Calculated properties

Crystal  Symmetry  Theory  Volume [Å³/atom]  measured
Cu4Ni2SiGeO10  Cm, monoclinic  PET-OMat-S (machine-learned potential)  11.9  -
ordered Zn0.75Cd0.25Se  Amm2, orthorhombic  HSE  25.8  -
GeO2  C2/m, monoclinic  GGA-PBEsol  10.0  GeO2 (P42/mnm): volume = 9.21 Å³/atom (diffraction)
Ba2Mg4SbAsBi2  Cm, monoclinic  GGA-PBEsol  31.1  -